Simulation summary

Crystal; Space group; System; lab value; Theory; Remark; Theoretical band gap [eV]
Cd2MgS2Se; I-4m2; +2.4% isotropic strain within the (001) plane; -; HSE06; -; 2.42
Cu3In; P-6m2; -; -; r2SCAN; -; 0.00
B2Co2Ta; I4/mmm; -2.25% biaxial strain parallel to (110), zero out-of-plane strain; -; HSE06; -; 0.00
NbO6SnTa; Cm; +0.5% isotropic strain within the (001) plane; -; HSE06; -; 3.31
InGaAlVAs4; Pm; +0.8% uniaxial strain along [100]; -; r2SCAN0; -; 2.08
AuMnO2; C2/m; -; -; MS-PBEl; "not the ground state; doubtful: the gap is so narrow that the bands may be crossed or inverted"; 0.09
Cu3Au-type Pt3Ti; -; under uniaxial strain of +2% in the [111] direction; -; LAK; -; 0.00
GaSb; -; -1.2% isotropic strain within the (111) plane; unstrained GaSb (sphalerite, F-43m): band gap = 0.7 eV; sX-LDA; -; 0.50
TaNbO2Br4I2; Cm; +1.6% uniaxial strain along [001], other dimensions held; -; HSEsol; -; 1.69
LiO; C2/m; under uniaxial strain of -3.6% in the [010] direction; unstrained LiO (P63/mmc): optical gap = 3.0 eV (powder, 295 K, UV/Vis diffuse reflectance); GAM; -; 2.70
BCu3Mg; Amm2; -; -; PBEsol; -; 0.00
CN2RuTa2; Pm; -; -; MS-PBEl; -; 0.00
AsBSi2; I-42d; +1.5% isotropic strain within the (001) plane; -; PBE0; -; 1.27
MoNiRu2; P-6m2; 3 GPa; -; HSE06; -; 0.00
Hg4MgSTe4; Imm2; under uniaxial strain of -2% in the [001] direction; -; HISS; -; 0.68
Zr2AgIn; Pmmm; -; -; WC; -; 0.00
BaNbO6Ta; Cm; under uniaxial strain of +1.5% in the [001] direction; -; HSE06; -; 5.19
Cs2AuAlH6; Cm; -; -; HSE06; -; 4.84
K3S2Sc3SeTe3; Cm; -; -; r2SCAN; -; 1.12
ordered SrS0.5Te0.5; R-3m; -; -; PBEsol+SOC; -; 1.37
NbRh5; Cmmm; +2.4% isotropic strain within the (001) plane; -; PBEsol; -; 0.00
InLaPd2; R-3m; -; -; HISS; -; 0.00
CoSnSi; P21/m; -; -; HSE06; -; 0.00
Al6Ti2Y; P6/mmm; at the lattice parameters of YSc2Al6; -; PBEsol+DMFT; -; 0.00
Mo2Ir; I4/mmm; -; -; HSE06; -; 0.00
AlCaSiZn2; Imm2; -; -; optB86b-vdW; -; 0.00
CO2; C2/c; -; -; rVV10; -; 6.06
Na3BrI2; I4/mmm; -; -; GW (G0W0@r2SCAN); -; 6.13
Ge2IrSr; R-3m; +1.5% isotropic strain within the (0001) plane; -; HSE12s; -; 0.00
N2O2S3; C2/c; 2 GPa; -; rVV10; -; 1.22
CdMnV; I4mm; -; -; LDA; -; 0.00
AlAs2In5P4; P3m1; +0.8% isotropic strain within the (0001) plane; -; DD-RSH-CAM; -; 1.23